When platinum(II) sulfide in P4_2/mmc (r2SCAN-optimized structure) is calculated with G0W0@r2SCAN, the theoretical lowest direct bandgap is 1.46 eV. When it is measured, the band gap is 0.64 eV (thermal gap).
We ran rev-vdW-DF2 on EuIrGe3 in I4mm (remark: in its own antiferromagnetic order) and found that its net magnetic moment μ is 0.0 Bohr magnetons per atom. Experimentally, it has a saturation moment per atom of 1.4 μB (single crystal, in a saturating field, high-field magnetization).